Crystal, Symmetry, Case, Method, Remark, Result, observed
CdNaP, P6₃mc, "neutral V_Na, 24-atom host supercell, chemical potentials taken from the elemental phases", MACE-MPA-0 (machine-learned potential), -, formation enthalpy 1.31 eV, -
ordered InSe₀.₅S₀.₅, P3m1, "ultrathin sheet, layer count 2", PBE+D3(BJ), -, CBM depth below vacuum 4.53 eV, -
AuSn₂, Fm-3m, "neutral V_Sn, 24 atoms per supercell", GGA-PBEsol, -, "avg. 1NN radial relaxation around the defect (+ outward, − inward) 0.029 Å; maximum host-atom displacement Δr_max 0.162 Å", -
GeTe, P4/nmm, -, GGA-PBEsol, -, mean atomic volume 25.7 Å3/atom, GeTe (Fm-3m): volume 27.16 Å³/atom (diffraction)
TiTaSi2, Immm, "(100) surface, 7.1 Å film", GGA-PBE, -, mean distance to the closest neighbouring atom 2.570 Å; film thickness measured between the outermost atomic centers 5.436 Å; shortest nearest-neighbor distance 2.532 Å, -
SnGe2SeTe2, P3m1, "(11-20) surface, 8.4 Å film", GGA-PBE, -, surface energy γ 0.21 J m-2, -
NaCrSe2, R-3m, "(11-20) surface, 3.7 Å film", LDA, -, net magnetization 0.75 μB per atom, -
ordered InP₀.₅Sb₀.₅(11-20) slab, P3m1, 8.9 Å thick layer, r²SCAN, -, CBM depth below vacuum 3.90 eV, -
Au₂Y₃(100) slab, P4/mbm, 12.1 Å thick layer, GGA-PBEsol, -, work function Φ 3.54 eV, -
ordered CoNiSi₃.₅Ge₀.₅, Fmm2, "Cu_Si (site 1 of 5), 1/14 substitution", LDA, doubtful: it includes the strain energy of another functional's geometry, ΔE_sub 1.19 eV, -
Bi₂O₂Se(101) slab, I4/mmm, 11.2 Å thick layer, LDA, -, CBM depth below vacuum 3.47 eV, -
carobbiite (FK), -, "neutral V_F, 32 atoms per supercell", PBE+D3, -, total spin moment per cell 1 Bohr magnetons; highest spin moment of any atom 0.129 Bohr magnetons, -